Task: estimate the MACE-MPA-0 (machine-learned potential) result for ZrP₂ (P6/mmm, #191).
Answer: volume 16.7 Å³ per atom
In the lab, ZrP2 (Pnma) shows a volume of 16.69 Å³/atom (diffraction).

Task: estimate the PBE+U result for GdAg₆Ge₄ (Amm2, #38).
Answer: volume 19.6 Å³ per atom

Q: What does GGA-PBEsol give for antiperovskite Ca₃PbO (Pm3̄m, #221)?
A: The volume is 22.2 Å³ per atom.
Experimentally, it has a volume of 22.77 Å³/atom (diffraction).

Task: estimate the PBE+D4 result for Na₂CaH₂Cl₂ (P4/mmm, #123).
Answer: volume 24.3 Å³ per atom

Q: What does PET-OMat-S (machine-learned potential) give for Ga3PAs2 (Cc)?
A: The volume is 22.8 Å³ per atom.

Task: estimate the SevenNet-0+D3(BJ) (machine-learned potential) result for Sr₂HfTiO₆ (Fm3̄m, #225).
Answer: volume 13.0 Å³ per atom

Q: What does MACE-MPA-0 (machine-learned potential) give for YSc₃In₃N₇ (I4mm, #107)?
A: The volume is 12.7 Å³ per atom.

Q: What does MACE-MPA-0 (machine-learned potential) give for PdNiGe₂ (Pmn2₁, #31)?
A: The volume is 15.2 Å³ per atom.

Q: What does MACE-MPA-0 (machine-learned potential) give for Mn₂PAs (Pmn2₁, #31) (+3% biaxial strain parallel to (001))?
A: The volume is 13.5 Å³ per atom.

Q: What does GGA-PBE give for VFeCoNi (Pmmm) (remark: doubtful)?
A: The volume is 11.3 Å³ per atom.

Task: estimate the MACE-MPA-0 (machine-learned potential) result for BaSc₂NbO₆ (R32, #155).
Answer: volume 13.8 Å³ per atom

Q: What does GGA-PBE give for zincblende HgSe (+2.4% biaxial strain parallel to (111))?
A: The volume is 31.6 Å³ per atom.
Experimentally, unstrained HgSe (F-43m) has a volume of 28.15 Å³/atom (diffraction).

Q: What does PBE+D3(BJ) give for Cs₂Pb₂Cl₃I₃ (P4̄m2, #115)?
A: The volume is 44.3 Å³ per atom.

Task: estimate the GGA-PBE result for Pb₂SnTiO₆ (Amm2, #38).
Answer: volume 15.0 Å³ per atom

Q: What does r²SCAN give for GaAlP₂ (Cm, #8) (+1.2% [010] uniaxial strain)?
A: The volume is 20.5 Å³ per atom.

Q: What does GGA-PBE give for Hf6CN5 (C2/m) (-0.8% uniaxial strain along [100])?
A: The volume is 11.8 Å³ per atom.

Q: What does MACE-MPA-0 (machine-learned potential) give for Mn₂FeNi (P4/mmm, #123) (-2.25% [110] uniaxial strain)?
A: The volume is 11.9 Å³ per atom.

Task: estimate the MACE-MPA-0 (machine-learned potential) result for Ta2NbVO10 (Pm) (at 4.5 GPa).
Answer: volume 13.6 Å³ per atom

Task: estimate the PBE+D3(BJ) result for Mo₄S₅Se₃ (P3m1, #156) (-1.2% biaxial strain parallel to (0001)).
Answer: volume 17.8 Å³ per atom

Q: What does r²SCAN give for RuCo₂NiSi₈ (C2/m, #12) (-1% biaxial strain parallel to (100))?
A: The volume is 13.0 Å³ per atom.

Task: estimate the r²SCAN result for AuSi₂N₃ (Cmc2₁, #36) (+2.4% biaxial strain parallel to (100)).
Answer: volume 11.5 Å³ per atom

Q: What does GFN1-xTB (tight binding) give for Al4P3As (Cm) (+3.6% biaxial strain in the (001) plane)?
A: The volume is 22.3 Å³ per atom.

Q: What does GGA-PBEsol give for CrTiCN (Cm, #8) (-1.2% biaxial strain parallel to (001))?
A: The volume is 8.8 Å³ per atom.

Q: What does SevenNet-l3i5 (machine-learned potential) give for Hf2ZrTiO8 (P-42m) (-4.5% biaxial strain in the (001) plane)?
A: The volume is 10.4 Å³ per atom.

Q: What does PBE+D3(BJ) give for BiSbTe3 (R3m) (-0.75% biaxial strain in the (0001) plane)?
A: The volume is 32.3 Å³ per atom.

Q: What does GGA-PBE give for Ga₅AlAs₆ (C222, #21) (-1% biaxial strain parallel to (001))?
A: The volume is 23.7 Å³ per atom.

Q: What does GGA-PBE give for Ta₅Al₂C₃ (R3̄m, #166) (-2% biaxial strain parallel to (0001))?
A: The volume is 13.5 Å³ per atom.

Q: What does GGA-PBE give for Ca₃Tb₄Mn₄Sn₁₃ (P4/m, #83)?
A: The volume is 25.3 Å³ per atom.

Task: estimate the GGA-PBEsol result for naquite (FeSi) (-1.6% [111] uniaxial strain).
Answer: volume 10.6 Å³ per atom

Q: What does PET-OMAD-S (machine-learned potential) give for TaVN₂ (Pmm2, #25) (-3% [100] uniaxial strain)?
A: The volume is 9.4 Å³ per atom.

Q: What does optB88-vdW give for Zr₃Se₄Te₂ (P3m1, #156)?
A: The volume is 27.9 Å³ per atom.

Task: estimate the PET-OMat-S (machine-learned potential) result for Mg₃PSb (P3m1, #156) (at a pressure of 2 GPa).
Answer: volume 22.2 Å³ per atom